DFT results

HfZrPtSe6 in P3m1 was studied in rVV10, where its calculated band gap E$_g$ equals 0.00 eV.
Within HSE06, CaMg$_2$Sb$_2$ in P-3m1, #164 is found to have a calculated band gap E$_g$ of 1.35 eV.
Within HSE06, Ca$_6$SeS$_4$ in C2/m, #12 is found to have a calculated band gap E$_g$ of 0.92 eV.
Within LDA, Nd$_2$Ir$_3$Pt in R-3m, #166 is found to have a calculated band gap E$_g$ of 0.00 eV.
Within HSE06, Ta$_2$CrFe in Fm-3m, #225 is found to have a calculated band gap E$_g$ of 0.00 eV.
In the lab, Ta3Sn (Pm-3n) shows a band gap of 0 eV (A15, a metal, no gap). A15 Ta$_3$Sn was studied in LDA, where its calculated band gap E$_g$ equals 0.00 eV.
Within HSE06, Ba2AuAs in R-3m is found to have a calculated band gap E$_g$ of 1.11 eV.
Within LDA, LuPtGe$_3$ in I4mm, #107 is found to have a calculated band gap E$_g$ of 0.00 eV.
In the lab, LuPO4 (I41/amd) shows an optical gap of 8.6 eV (host exciton creation energy). Within HSE03, zircon-type lutetium(III) phosphate in I4$_1$/amd, #141 is found to have a calculated band gap E$_g$ of 7.74 eV.
Within HSE06+D3(BJ), H$_2$SO$_4$ (sulphuric acid) in C2/c, #15 (6 GPa) is found to have a calculated band gap E$_g$ of 8.96 eV.
Hf$_6$NiAl$_2$ in P-62m, #189 was studied in HSE06, where its calculated band gap E$_g$ equals 0.00 eV.
As measured, unstrained Sb2SeTe2 (R-3m) has a band gap of 0.34 eV (296 K, optical transmission). tetradymite-type Sb$_2$SeTe$_2$ (sheared by +4.5% between the [1-100] and [0001] axes) was studied in evGW0@r2SCAN, where its calculated band gap E$_g$ equals 0.30 eV.
Within PBEsol, ZrNiSb in P6$_3$mc, #186 (using the TiNiSb cell parameters) is found to have a calculated band gap E$_g$ of 0.00 eV.
K4H4TeSSe2 in Cm was studied in HSE06, where its calculated band gap E$_g$ equals 3.73 eV.
When CoAs2 (P21/c) is measured, the band gap is 0.35 eV (thermal gap, approximate). CoAs2 in P21/c was studied in B1WC (remark: doubtful), where its calculated band gap E$_g$ equals 0.72 eV.
Within rev-vdW-DF2+U, Ag$_2$FeInO$_4$ in C2/m, #12 is found to have a calculated band gap E$_g$ of 0.83 eV.